Formula  Space group  Case  Method  Cell volume per atom [A^3/atom]  experiment
C6H15N3O7  P21  at 1 GPa  BEEF-vdW  8.8  C6H15N3O7 (P21) at ambient pressure: volume 8.63 Å³/atom (98 K, diffraction)
Sn3PdRh2La2  Amm2  -  GGA-PBEsol  22.9  -
Co2ZrP2  I4/mmm  -  WC  12.6  -
SnCa3F2  Cmcm  at a pressure of 0.5 GPa  HSE  22.9  -
ordered Ba0.5Sr0.5BF5  Imm2  -  r²SCAN  12.9  -
MnWTi  I4mm  -  mBEEF  13.8  -
Na3TeF  Pm-3m  +0.5% biaxial strain in the (001) plane  GGA-PBEsol  20.4  -
zinc-blende BeTe  -  -  HSE  22.3  -